First-principles data

calcite-type VBO3 (R-3c) by GGA-PBEsol (remark: without LO-TO splitting) → highest zone-center phonon frequency 1185 cm⁻¹
L12 PtFe3 (Pm-3m) by GGA-PBE (remark: without LO-TO splitting) → highest zone-center phonon frequency 270 cm⁻¹
Cd2ZnS2Se (I-4m2) by GGA-PBEsol (remark: without LO-TO splitting) → highest zone-center phonon frequency 294 cm⁻¹
Ba2AgSb (Fm-3m), -0.5% biaxial strain in the (110) plane by MACE-MPA-0 (machine-learned potential) (remark: without LO-TO splitting) → highest zone-center phonon frequency 93 cm⁻¹
Ti4MnMgO8 (F-43m) by MACE-MPA-0 (machine-learned potential) (remark: without LO-TO splitting) → highest zone-center phonon frequency 606 cm⁻¹
ordered In0.25Ga0.25Al0.5P (P3m1) by GFN1-xTB (tight binding) (remark: without LO-TO splitting) → highest zone-center phonon frequency 393 cm⁻¹
InSbSe3 (R3m) by PBE+D3(BJ) (remark: without LO-TO splitting) → highest zone-center phonon frequency 204 cm⁻¹
osbornite (TiN) by GGA-PBEsol (remark: without LO-TO splitting) → highest zone-center phonon frequency 536 cm⁻¹
ordered In0.5Ga0.5P0.5As0.5 (R3m), (0001) plane strained biaxially by +2.4% by PET-MAD-S 1.6 (machine-learned potential) (remark: without LO-TO splitting) → highest zone-center phonon frequency 316 cm⁻¹
HfN (Fm-3m), in the unit cell of NbN by GGA-PBE (remark: without LO-TO splitting) → highest zone-center phonon frequency 541 cm⁻¹
Mg2SiO4 (Fd-3m) by GGA-PBEsol (remark: without LO-TO splitting) → highest zone-center phonon frequency 810 cm⁻¹ [expt.: highest zone-centre phonon 837 cm⁻¹ (spinel, powder, micro-Raman)]
PbSi4C5 (R3m) by GFN1-xTB (tight binding) (remark: without LO-TO splitting) → highest zone-center phonon frequency 876 cm⁻¹
GaAl2Sb3 (I-4m2) by MACE-MPA-0 (machine-learned potential) (remark: without LO-TO splitting) → highest zone-center phonon frequency 292 cm⁻¹
PdTe2 (Pa-3), at 4 GPa by GGA-PBEsol (remark: without LO-TO splitting) → highest zone-center phonon frequency 189 cm⁻¹
fluorite-type Al2Cu (Fm-3m) by PBE+D3 (remark: without LO-TO splitting) → highest zone-center phonon frequency 290 cm⁻¹
TiSi (Cmmm), (010) plane strained biaxially by +0.5% by GGA-PBE (remark: without LO-TO splitting) → highest zone-center phonon frequency 347 cm⁻¹
fluorite MgF2 (Fm-3m) by GGA-PBE (remark: without LO-TO splitting) → highest zone-center phonon frequency 380 cm⁻¹ [expt.: MgF2 (rutile, P42/mnm): highest zone-centre phonon 511.2 cm⁻¹ (single crystal, 300 K, Raman spectroscopy)]
CuAu-ordered In0.5Ga0.5Sb by PET-OMAD-S+D3(BJ) (machine-learned potential) (remark: without LO-TO splitting) → highest zone-center phonon frequency 211 cm⁻¹
HgSrAsBr (Pmm2) by GGA-PBE (remark: without LO-TO splitting) → highest zone-center phonon frequency 213 cm⁻¹
CrMoS4 (P-6m2), (0001) biaxial strain, ε_∥ = +2.4%, ε_⊥ = 0 by PBE+D3(BJ) (remark: without LO-TO splitting) → highest zone-center phonon frequency 484 cm⁻¹
ZnLiPS4 (I-4) by r²SCAN (remark: without LO-TO splitting) → highest zone-center phonon frequency 548 cm⁻¹
GeSi5 (P3m1), external pressure of 3 GPa by GGA-PBE (remark: without LO-TO splitting) → highest zone-center phonon frequency 509 cm⁻¹
VZrSi2 (Immm) by PET-MAD-S 1.6 (machine-learned potential) (remark: without LO-TO splitting) → highest zone-center phonon frequency 366 cm⁻¹
ZrTe2 (P-3m1) by DFT-LDA (remark: without LO-TO splitting) → highest zone-center phonon frequency 223 cm⁻¹
TiSiO4 (F-43m), F-43m before relaxation by SevenNet-0 (machine-learned potential) (remark: without LO-TO splitting) → highest zone-center phonon frequency 1060 cm⁻¹
VGaHg4O8 (F222) by PET-OMAD-S+D3(BJ) (machine-learned potential) (remark: without LO-TO splitting) → highest zone-center phonon frequency 832 cm⁻¹
BiLiMg (F-43m) by r²SCAN+D3(BJ) (remark: without LO-TO splitting) → highest zone-center phonon frequency 384 cm⁻¹
ordered Sn0.75Si0.25O2 (R-3) by MACE-MPA-0 (machine-learned potential) (remark: without LO-TO splitting) → highest zone-center phonon frequency 708 cm⁻¹
Ag2Mn2AsSb (P4mm) by PET-OMat-S (machine-learned potential) (remark: without LO-TO splitting) → highest zone-center phonon frequency 175 cm⁻¹
PdLi2O2 (Immm), (100) plane strained biaxially by +2% by PET-OMat-S (machine-learned potential) (remark: without LO-TO splitting) → highest zone-center phonon frequency 540 cm⁻¹
PdGe (P63mc), on the lattice of PbGe by GGA-PBEsol (remark: without LO-TO splitting) → highest zone-center phonon frequency 92 cm⁻¹
C (Fd-3m), (111) biaxial strain, ε_∥ = +1%, ε_⊥ = 0 by r²SCAN+D3(BJ) (remark: without LO-TO splitting) → highest zone-center phonon frequency 1324 cm⁻¹ [expt.: unstrained C (diamond, Fd-3m): highest zone-centre phonon 1332.3 cm⁻¹ (Raman)]